Computed values

With optB88-vdW, we obtain for a (010)-oriented monoclinic Ba4Sr3Ca2 surface in C2/m (slab thickness = 6.7 Å) a work function of 2.63 eV.
With DFT-r2SCAN, we obtain for a neutral V_Co center in tetragonal Ru2CoNi2Al5 in P4mm (40-atom supercell, elemental reference states) a formation energy of 1.23 eV.
With r²SCAN+rVV10, we obtain for tetragonal Sc2N in I4_1/amd a density of states within about 0.2 eV of the Fermi level of 0.932 states/eV per atom.
With DFT-r2SCAN, we obtain for a (100)-oriented tetragonal Ti4TaN4 surface in I4/m (slab thickness = 6.6 Å) a density of states within about 0.2 eV of the Fermi level of 0.479 states/eV per atom.
Calculations on Bi substituting for Te (next to 1 Cd and 3 Mg) in Mg3Cd3S4Te2 in P3m1 (1 in 8) with DFT (LDA) (remark: doubtful: it includes the strain energy of another functional's geometry) yield a substitution energy of 2.11 eV.
Experimentally, bulk YC2 (I4/mmm) has a band gap of 0 eV (a metal, no gap). With DFT-HSE06, we obtain for the (001) surface of tetragonal YC2 in I4/mmm (15.4 Å film) a theoretical band gap of 0.00 eV.
With DFT-PBEsol, we obtain for a Mg_Ge center in tetragonal GeS2 (germanium disulfide) in I-42d (sublattice concentration 1/10) a substitution energy of 0.93 eV.
Calculations on a (11-20)-oriented rhombohedral Hf2ZnC surface in R-3m (slab thickness = 6.5 Å) with DFT-HSE06 (remark: doubtful: it includes the strain energy of another functional's geometry) yield a surface energy of 2.43 J/m2.
Calculations on RhFeNi2O6 in R3 with DFT-PBEsol yield a largest spin moment on one atom of 1.353 μB.
Calculations on a neutral S vacancy (site 3 of 3) in Pb4SnS5 in C2/m (30-atom cell, from the pure elements) with DFT-HSE06 (remark: doubtful: it includes the strain energy of another functional's geometry) yield a formation energy of 2.22 eV.
Calculations on a neutral Pb-on-Se antisite in Pb7S2Se2Te3 in P-1 (28-atom cell) with LAK yield a theoretical widest gap near the Fermi level of 0.467 eV and a theoretical gap between filled and empty levels of 0.000 eV.
With DFT-HSE06, we obtain for a Se_Sb center in famatinite (Cu3SbS4) (sublattice concentration 1/4) a density of states within about 0.4 eV of the Fermi level of 0.165 states/eV per atom.
Calculations on ZnCuSn2O6 in R3 with PBEsol+DMFT yield a largest lasting moment of a d shell in the paramagnet of 0.932 μB and a largest instantaneous moment of a d shell of 0.970 μB.
Calculations on a (110)-oriented tetragonal NiAl5 surface in P4/mmm (slab thickness = 3.9 Å) with PBEsol+DMFT yield a theoretical band gap of 0.00 eV.
Calculations on a (110)-oriented tetragonal FeCo4 surface in I4/m (slab thickness = 4.4 Å) with EAM (force field) yield a surface energy of 2.26 J/m2.
Calculations on a neutral V_Zr center (site 1 of 3) in monoclinic Zr3Ta2Ti3Si8 in Pm (periodic cell with 32 atoms) with GAM yield a density of states within about 0.4 eV of the Fermi level of 0.432 states/eV per atom.